Within r2SCAN, Ru2TiAl (space group P4/mmm) is found to have an imaginary dielectric function ε2 (interband only) at 3 eV of 26 and an imaginary dielectric function ε2 (interband only) at 5 eV of 12.
Within HSE06, Cs₂NaVCl₆ (space group Fm3̄m, no. 225) is found to have a theoretical band gap of 2.96 eV. As measured, it has a band gap of 2.64 eV (optical absorption).
Within r2SCAN+rVV10, Na₃Tl₃MgI₈ (space group R3̄m, no. 166) is found to have a zz component of the Mg electric-field-gradient tensor in its principal axis system of 0.035 ×10²¹ V/m², a η of the EFG at Mg of 0.00, a Mg quadrupolar coupling constant CQ (absolute value) of 0.169 MHz and a highest-frequency Mg NQR line of 0.051 MHz.
La₅Al₂Se₂ (space group Cmce, no. 64) was studied in r2SCAN+rVV10, where its average Bader charge of La equals 1.17 e, its average Bader charge of Al equals -1.43 e and its average Bader charge of Se equals -1.50 e.
Within r2SCAN, U2Co3Si5 (space group Ibam) is found to have a N_6d(EF) of U in states/(eV·U atom) of 0.14, a N_5f(EF) of U in states/(eV·U atom) of 0.93, a N_3d(EF) of Co in states/(eV·Co atom) of 0.28 and a N_3p(EF) of Si in states/(eV·Si atom) of 0.082.
Within r2SCAN+rVV10, SrYb₂SbBr₃ (space group P4/mmm, no. 123) is found to have an average electron effective mass of 0.33 mₑ.
Cs₂AgBr₃Cl (space group Amm2, no. 38) was studied in r2SCAN+rVV10, where its ΔE_hull equals 80 meV per atom, its cohesive energy Ec equals 2.87 eV atom⁻¹ and its density equals 3.82 g cm⁻³.
Within r2SCAN+U, PbMnPuO₅ (space group P1̄, no. 2) is found to have a minimum Pu–O interatomic distance of 1.96 angstrom, a minimum Mn–O interatomic distance of 1.98 angstrom and a minimum Pb–O interatomic distance of 2.33 angstrom.
Cd₂TcI₈ (space group C2/m, no. 12) was studied in r2SCAN+rVV10, where its Cd 4d orbital occupancy per atom equals 10, its band center ε_4d − E_VBM of occupied Cd states equals -8.12 eV, its Tc 4d orbital occupancy per atom equals 5.5, its band center ε_4d − E_VBM of occupied Tc states equals -3.02 eV, its I 5p orbital occupancy per atom equals 5.3 and its band center ε_5p − E_VBM of occupied I states equals -1.87 eV.
Am(SO₄)₂·4H₂O (space group Fddd, no. 70) was studied in r2SCAN+rVV10, where its total magnetic moment per atom equals 0.22 μB/atom.
Within r2SCAN+rVV10, Tl₃PbIn₃Br₈ (space group R3̄m, no. 166) is found to have a ΔE_hull of 68 meV per atom, a cohesive energy Ec of 2.83 eV atom⁻¹, a density of 5.30 g cm⁻³ and a formation energy with SOC of -0.772 eV atom⁻¹.
Within r2SCAN, Pt6In2H (space group Fm-3m) is found to have an unscreened Drude plasma energy of 3.74 eV, a lowest plasmon energy of 19.78 eV, a localized surface plasmon resonance quality factor −ε1/ε2 at 633 nm of 0.11, a solar absorptance of an opaque sample of 39 %, a light transmittance τv of a 10 nm layer of 13 % and a mean interband ε″ (800–2500 nm) of 23.
Within r2SCAN, ordered FeTe₁.₅Se₀.₅ (space group Pm, no. 6) is found to have a theoretical energy gap including spin-orbit interaction of 0.00 eV.
Pb₂(Se₂)(SeH)₂ (space group P1, no. 1) was studied in r2SCAN+rVV10, where its effective mass of electrons in the [11̄0] direction equals 0.26 mₑ, its electron effective mass me* at 20° from the (001) normal equals 0.39 mₑ and its electron effective mass along an axis tilted 26 degrees from [110] equals 0.83 mₑ.
tritellurium dichloride (space group P2₁/c, no. 14) was studied in r2SCAN+rVV10, where its average Bader charge of Te equals 0.39 e and its average Bader charge of Cl equals -0.58 e.
MnFeAl₂ (space group I4/mmm, no. 139) was studied in r2SCAN, where its N(EF) equals 0.47 per eV per atom.